Sc3PbC (P4/mmm), under -1.5% of biaxial strain in the (001) plane (on the ordered crystal's own axes) by r²SCAN+rVV10 -> DOS within ~0.4 eV of E_F 0.439 states/eV per atom
YScInN3 (Imm2, #44), substitutional carbon impurity at the nitrogen site (next to 1 In, 4 Sc and 1 Y), -1% equibiaxial strain parallel to (100), C doping level 16.7% by GGA-PBE (remark: doubtful: the moment doesn't fit the electron count, so bands are partly filled on this k-mesh) -> net spin magnetization integrated over the cell 0.519 μB, maximum atom-resolved spin moment 0.174 μB
niobium disilicide (NbSi2) (P3212, #153) by RPBE -> DOS within ~0.4 eV of E_F 0.318 states/eV per atom
CsCl-type cesium iodide(110) surface (Pm-3m, #221), 13.2-Å-thick slab by HSE06@PBE -> calculated energy band gap 4.23 eV [experimental value: CsI (B2 (CsCl type), Pm-3m): band gap = 6.4 eV (at zero pressure)]
ordered Zr0.5Hf0.25Ti0.25O2 (Immm, #71) by LDA+U -> calculated energy band gap 2.80 eV
HfTa2C3(001) surface (Immm, #71), 19.2-Å-thick slab by GGA-PBEsol -> calculated energy band gap 0.00 eV
CsCl-type RbI (Pm-3m), (110) surface, 15.4 Å film by PBEsol+D3 -> conduction band minimum below the vacuum level 1.45 eV [experimental value: RbI (Fm-3m): electron affinity = 1.1 eV]
InGa5N6 (Cm), Sb substituting for N (site 1 of 6), 1 in 18 by GGA-PBE -> substitution energy 5.51 eV
tetragonal silver gallium sulfide by GGA-PBEsol -> volume 21.2 Å3/atom [experimental value: volume = 21.30 Å³/atom (diffraction)]
MgMn4O6 (P-1), Ru substituting for Mn (site 1 of 2), 1 in 12 by AM05 (remark: doubtful: it includes the strain energy of another functional's geometry) -> substitution energy 2.45 eV
YPaO4(110) surface (I41/amd, #141), 7.5-Å-thick slab by GGA-PBEsol -> ionization potential (IP) 4.97 eV
wurtzite indium nitride(11-20) surface (P63mc, #186), 7.1-Å-thick slab by GGA-PBE -> ionization potential (IP) 5.36 eV